Simulation summary

1. ZnAgAu2 (No. 166), (10-10) face, 8.4 Å thick film: PET-MAD-S 1.6 (machine-learned potential) (remark: doubtful: the cells may differ in a second way, such as a distortion that only some of them made, so their differences needn't come from the stated change) surface energy per unit area 0.9 J/m²
2. InCoLa2 (No. 63): r2SCAN theoretical band gap 0.0 eV
3. Cu3Ca2SrO6 (No. 12): GAM E_f -1.4 eV/atom
4. CoLa2MgC (No. 123), substitutional boron on the carbon site (BC), site fraction 1/6: PBEsol mean density of states in a window of roughly ±0.4 eV centred on E_F 0.687 states/eV per atom
5. Te4O9 (No. 148), substitutional palladium on the tellurium site (PdTe) (6-fold site), site fraction 1/8: DSH theoretical widest DOS gap near the Fermi level E_F 2.451 eV, net spin magnetization integrated over the cell 2 μB, highest spin moment of any atom 0.299 μB
6. Al8Ru3FeTi4 (No. 215): HSE06 mixing enthalpy with respect to F-43m TiRuAl2 and F-43m TiFeAl2 0.846 meV atom⁻¹
7. RuFeP4 (P2/m), (110) surface, 4.9 Å film: HSE06 (remark: doubtful: it includes the strain energy of another functional's geometry) surface energy per unit area 1.1 J/m²
8. In2Ba2O5 (No. 15): r2SCANh theoretical widest DOS gap near the Fermi level E_F 1.994 eV, theoretical energy separation between the highest filled and lowest empty states 1.994 eV; vs measured: In2Ba2O5 (Ima2): optical gap = 2.94 eV (at an unstated temperature, by diffuse reflectance spectroscopy, on a polycrystal)
9. Pd8Pt (No. 139), (001) face, 7.8 Å thick film: optB88-vdW theoretical band gap 0.0 eV
10. CoFCl (No. 11), sheet, 2L: r2SCAN+rVV10 E_vac − E_CBM 5.1 eV
11. CsSnSbBr6 (P312), (11-20) surface, 3.7 Å film: PBEsol surface energy per unit area 0.2 J/m²
12. PdCuLaSb2 (No. 129), neutral copper on the antimony site (CuSb) (4-fold site), 40-atom supercell: r2SCAN mean density of states in a window of roughly ±0.4 eV centred on E_F 0.400 states/eV per atom
13. VO3 (No. 12), substitutional phosphorus on the oxygen site (P_O) (site 3 of 6), 8.33% P-doped: HSE06+D3(BJ) theoretical widest DOS gap near the Fermi level E_F 0.387 eV, theoretical energy separation between the highest filled and lowest empty states 0.000 eV, net spin magnetization integrated over the cell 3 μB, highest spin moment of any atom 1.313 μB
14. Ti2Cl3I3 (No. 38), substitutional ruthenium on the titanium site (RuTi), site fraction 1/8: r2SCAN+D3(BJ) (remark: doubtful: the cells may differ in a second way, such as a distortion that only some of them made, so their differences needn't come from the stated change) net spin magnetization integrated over the cell 2.001 μB, highest spin moment of any atom 1.018 μB
15. Al3Rh2Nb (No. 123), (110) face, 4.2 Å thick film: HSEsol+SOC (remark: doubtful: it includes the strain energy of another functional's geometry) surface energy per unit area 2.1 J/m²
16. AlRuCrHf (No. 216), neutral hafnium on the ruthenium site (HfRu), 32-atom cell, chemical potentials of the pure elements: TM (remark: doubtful) formation energy 2.8 eV